monoclinic Fe₇Si₂O₁₂ in C2/c, monoclinic was studied in vdW-DF-cx, where its magnetic moment equals 1.19 μB per atom. Within MVS, tetragonal Sr₂LaRuO₆ in P4/mmm, tetragonal is found to have a magnetic moment of 0.30 μB per atom. Within BEEF-vdW, murdochite-type Mg₆MnO₈ (uniaxial [001] strain of +1%) is found to have a magnetic moment of 0.20 μB per atom. Within LDA, orthorhombic Pt₃Ni₃Zn₂ in Pmmm, orthorhombic is found to have a magnetic moment of 0.17 μB per atom. orthorhombic La₂CoN₃ in Immm, orthorhombic was studied in PBEsol, where its magnetic moment equals 0.32 μB per atom. trigonal U₂SbN₂ in P3̄m1, trigonal was studied in r2SCAN, where its magnetic moment equals 0.64 μB per atom. Mn4CoPtNi4 in P4/m was studied in rev-vdW-DF2+SOC (remark: not the ground state), where its magnetic moment equals 1.55 μB per atom. FeGaO3 in P63/mmc (spins parallel) was studied in LDA+U, where its magnetic moment equals 1.00 μB per atom. In experiments on FeGaO3 (orthorhombic Pc2_1n, Pna21), the saturation moment per atom is 0.09 μB (ceramic, 5 K, vibrating sample magnetometry).